crystal	space group	case	functional	remark	highest phonon wavenumber at q = 0 (without LO–TO splitting) [1/cm]	expt.
Fe6CoPt	Amm2	-	EAM (force field)	without LO-TO splitting	326	-
TaS2	-	sheet	LDA	without LO-TO splitting	398	-
As1 Ga1 In1 N1	P3m1	-	LDA	without LO-TO splitting	553	-
ZrTiO4 (zirconium titanate)	I-4m2	+1% strain applied along the [110] axis	SevenNet-l3i5 (machine-learned potential)	without LO-TO splitting	633	unstrained ZrTiO4 (zirconium titanate, Zr/Ti disordered, Pbcn): highest zone-centre phonon = 790 cm⁻¹ (powder, Raman spectroscopy)
Sn5Si3	P-43m	-	r²SCAN	without LO-TO splitting	335	-
La1 Mg2 O6 Ta1	C2/m	-	SevenNet-l3i5+D3(BJ) (machine-learned potential)	without LO-TO splitting	789	-
LaSi2TaO8	I-4m2	-	r²SCAN	without LO-TO splitting	1053	-
KF (potassium fluoride)	Fm-3m	-	GGA-PBEsol	without LO-TO splitting	184	highest zone-centre phonon = 185.8 cm⁻¹